{"formula": "C15 YFe₂", "experiment": "ordered moment = 1.77 μB (cubic, for Fe, from net magnetization and neutron Y moment)", "xc": "vdW-DF3-opt2", "m_spin(Y) [Bohr magnetons]": 0.28, "m_spin(Fe) [Bohr magnetons]": 1.75}
{"formula": "hcp Y", "sg": "P6₃/mmc, no. 194", "xc": "LAK", "m_spin(Y) [Bohr magnetons]": 0.44}
{"formula": "YFe₃", "sg": "R3̄m, no. 166", "experiment": "ordered moment = 1.77 μB (polycrystal, for Fe, 2 K, mean over Fe sites)", "xc": "DFT-LDA", "m_spin(Y) [Bohr magnetons]": 0.16, "m_spin(Fe) [Bohr magnetons]": 1.71}